First-principles data

At the GGA-PBEsol level, wurtzite ZnTe (under biaxial strain of -1.5% in the (11-20) plane) shows an atomic volume of 27.3 Å3/atom. Measurements on unstrained ZnTe (P63mc) find a volume of 27.59 Å³/atom (diffraction).
According to PET-OMat-S (machine-learned potential), Fe₅Ni₆Al intermetallic in Immm (-0.75% [001] uniaxial strain) has an atomic volume of 11.3 Å3/atom.
According to HSE, ordered Ga₀.₅Al₀.₅P in P3m1 has an atomic volume of 20.5 Å3/atom.
According to GGA-PBEsol, potassium indium sulfide (KInS₂) in Pna2₁ has an atomic volume of 27.9 Å3/atom. When KInS2 (C2/c) is measured, the volume is 27.91 Å³/atom (diffraction).
According to GGA-PBEsol, yttrium oxide (Y₅O₇) in C2/m has an atomic volume of 13.4 Å3/atom.
At the r²SCAN level, Cr₄Co₂CAs in P-3m1 shows an atomic volume of 11.0 Å3/atom.
At the GGA-PBEsol level, Ti₄BC in Imma (under an applied pressure of 16 GPa) shows an atomic volume of 12.3 Å3/atom.
At the PET-OMat-S+D3(BJ) (machine-learned potential) level, C₂H₁₀N₂OSe₃W in P2₁/c (remark: doubtful: it relaxed to a cell whose proportions differ from the given one's by over 8%) shows an atomic volume of 12.2 Å3/atom.
At the HSE level, sanmartinite (ZnWO₄) (+1% [001] uniaxial strain) shows an atomic volume of 11.1 Å3/atom. As measured, unstrained ZnWO4 (P2/c) has a volume of 11.03 Å³/atom (diffraction).
At the rVV10 level, NbSnS₃Se in P3m1 shows an atomic volume of 22.4 Å3/atom.
According to HSE, magnesium lanthanum nitride (MgLa₃N) in Pmmm (under biaxial strain of -3% in the (010) plane) has an atomic volume of 27.3 Å3/atom.
At the SevenNet-l3i5 (machine-learned potential) level, ordered GaP₀.₅As₀.₂₅Sb₀.₂₅ in P3m1 (under biaxial strain of +3% in the (0001) plane) shows an atomic volume of 24.5 Å3/atom.
At the PET-OMat-S (machine-learned potential) level, hafnium oxide (HfO₂) in P4₂/nmc shows an atomic volume of 11.2 Å3/atom. Experiment gives HfO2 (P21/c) a volume of 11.53 Å³/atom (diffraction).
At the EAM (force field) level, MoNi₃Ag₄ intermetallic in R3m shows an atomic volume of 15.3 Å3/atom.
According to r2SCAN+rVV10+SOC, CuAuInAlTe₄ in I-4 has an atomic volume of 29.6 Å3/atom.
According to PET-OMat-S (machine-learned potential), Ir₂SnPb₇ intermetallic in Cm (under biaxial strain of +1% in the (001) plane) has an atomic volume of 27.2 Å3/atom.
At the GGA-PBEsol level, TiNb6Ge in Amm2 shows an atomic volume of 17.0 Å3/atom.
According to PET-OMat-S (machine-learned potential), Pd5Bi in Cmme (+2.25% uniaxial strain along [100]) has an atomic volume of 16.9 Å3/atom.
At the r2SCAN+D3(BJ) level, SeOF2 in P21/m (remark: doubtful: two programs disagree under rev-vdW-DF2) shows an atomic volume of 15.3 Å3/atom. In the lab, SeOF2 (Pca21) shows a volume of 16.44 Å³/atom (diffraction).
According to PET-MAD-S 1.6 (machine-learned potential), technetium platinum oxide (TcPt₃O₆) in Cmmm (under biaxial strain of +3% in the (010) plane) (remark: doubtful: it relaxed to a cell whose proportions differ from the given one's by over 8%) has an atomic volume of 11.7 Å3/atom.
According to rVV10, C9H11ClN2O in P-1 (at 2 GPa) has an atomic volume of 8.9 Å3/atom. In experiments on C9H11ClN2O (P-1) at ambient pressure, the volume is 10.41 Å³/atom (293 K, diffraction).
According to PET-OMat-S+D3(BJ) (machine-learned potential), C₂N₂O₆S₂ in C2/c (under an applied pressure of 3 GPa) has an atomic volume of 11.5 Å3/atom.
At the BLYP level, ordered AlAs₀.₂₅Sb₀.₇₅ in R3m shows an atomic volume of 30.2 Å3/atom.
At the GGA-PBEsol level, TiSiC₂ in R3m (R3m ordering, 38% unlike pairs) shows an atomic volume of 11.6 Å3/atom.
At the HSE level, WIr intermetallic in Cmmm shows an atomic volume of 14.9 Å3/atom. Experiment gives WIr (Pmma) a volume of 14.78 Å³/atom (diffraction).
At the GGA-PBEsol level, Zr4C2TeSe in P-6m2 shows an atomic volume of 16.8 Å3/atom.
According to GGA-PBEsol, strontium vanadium selenide (Sr₃V₂Se₇) in I4/mmm (under an applied pressure of 3 GPa) has an atomic volume of 23.3 Å3/atom.
According to SevenNet-l3i5+D3(BJ) (machine-learned potential), CB₄Cl₆O in R3m has an atomic volume of 22.5 Å3/atom. Experiment gives CB4Cl6O (R3m) a volume of 22.69 Å³/atom (292 K, diffraction).
According to r²SCAN, lead nickel tungsten oxide (Pb₂NiWO₆) in C2/m has an atomic volume of 12.6 Å3/atom.
At the GGA-PBEsol level, VZnGa intermetallic in P6₃/mmc (under an applied pressure of 3 GPa) shows an atomic volume of 13.5 Å3/atom.
At the GGA-PBEsol level, lead tin sulfide (Pb₅SnS₆) in P2/m (under an applied pressure of 3 GPa) shows an atomic volume of 24.1 Å3/atom.
At the HSE level, calcium niobium iridium oxide (Ca₂NbIrO₆) in Fm-3m shows an atomic volume of 12.3 Å3/atom.